Calculated properties

demicheleite-(I) (BiSI) / B3LYP (remark: it relaxed far from the starting structure) / V/N: 42.4 A^3/atom; vs expt.: volume 29.62 Å³/atom (diffraction)
zircon-type LuPO4 / revPBE / V/N: 12.1 A^3/atom; vs expt.: volume 11.45 Å³/atom (diffraction)
layered monoclinic GeS2 / revPBE (remark: it relaxed far from the starting structure) / V/N: 41.0 A^3/atom; vs expt.: volume 25.78 Å³/atom (diffraction)
orthorhombic perovskite LaScO3, at the r2SCAN geometry / r2SCAN with independent particles and HSE06's gap, where absorption reaches 1 per μm / calculated optical band gap: 6.03 eV; vs expt.: band gap 6.0 eV (onset of optical conductivity)
phenacite-type Li2MoO4 / r2SCAN0 / cell parameter a: 14.230 Å / c-axis length: 9.482 Å; vs expt.: a = 14.318, c = 9.576 Å (150 K, diffraction)
reedmergnerite (NaSi3BO8) / LAK / V/N: 11.2 A^3/atom; vs expt.: volume 11.30 Å³/atom (diffraction)
epsilon-FeSi [P213] / vdW-DF3-opt2 / calculated electronic band gap: 0.16 eV; vs expt.: band gap 0.07 eV (cubic B20, single crystal, infrared reflectivity)
A15 V3Si / r2SCAN+D3 / net magnetization: 0.19 Bohr magnetons per atom
Mg2Pb [Fm-3m] / r2SCAN+D3 / effective isotropic shear modulus μ: 34.4 GPa / polycrystalline Young's modulus E: 82.1 GPa / ν_iso: 0.191 / second-order elastic constant C11: 83.3 GPa / second-order elastic constant C12: 24.8 GPa / second-order elastic constant C13: 24.8 GPa; vs expt.: shear modulus 28.3 GPa, Young's modulus 68.2 GPa, Poisson's ratio 0.21, C11 71.7 GPa, C12 22.1 GPa
KEuSiS4 [P21] / r2SCAN+D4 / ΔEf: -1.49 eV atom⁻¹
Ba4B11O20F [Cmc21] / optB88-vdW / ΔEf: -2.91 eV atom⁻¹
CrOCl [Pmmn] / RPBE (remark: it relaxed far from the starting structure) / net magnetization: 1.00 Bohr magnetons per atom
GdFe3(BO3)4 [R32] / r2SCAN+D3 / m_spin(Gd): 6.90 μB / m_spin(Fe): 3.94 μB
Tl2Hg3S4 [C2/c], structure from r2SCAN with the rVV10 vdW correction / PBE0 / calculated minimum vertical gap between the valence and conduction bands: 3.02 eV
brucite Mg(OH)2 [P-3m1] / DFT-PBEsol / c-axis length: 4.580 Å; vs expt.: a = 3.147, c = 4.769 Å (brucite, 299 K, X-ray diffraction)
WOCl4 [I4] / rev-vdW-DF2 / cell parameter a: 8.487 Å / c-axis length: 3.896 Å; vs expt.: a = 8.48, c = 3.99 Å
Laves phase CsBi2 [Fd-3m] / rev-vdW-DF2 / cell parameter a: 9.709 Å; vs expt.: a = 9.76 Å (C15 Cu2Mg type)
KV2O4(IO3)3 [Ima2] / hybrid DFT (HSE06) / ΔEf: -1.12 eV atom⁻¹
rock-salt PbTe [Fm-3m], structure from r2SCAN with the rVV10 vdW correction / G0W0@PBE / calculated electronic band gap: 1.12 eV; vs expt.: band gap 0.31 eV (rock salt, 300 K)
LiNb3O8 [P21/c] / B3LYP / calculated electronic band gap: 4.96 eV; vs expt.: band gap 3.71 eV (powder, diffuse reflectance)
Pt2B [P63/mmc] / DFT (r2SCAN) / ΔEf: -0.20 eV atom⁻¹
Heusler Ni2TiGa [Fm-3m] / r2SCAN+D3 / cell parameter a: 5.800 Å; vs expt.: a = 5.88 Å (diffraction)
ceria (CeO2) [Fm-3m] / DFT-PBE / V/N: 13.6 A^3/atom; vs expt.: volume 13.20 Å³/atom (diffraction)
spinel ZnFe2O4 [Fd-3m] / PBE+D3 / second-order elastic constant C33: 210 GPa / second-order elastic constant C44: 75.7 GPa / second-order elastic constant C66: 75.7 GPa; vs expt.: C44 75.9 GPa (single crystal, 0 K, ultrasound velocity)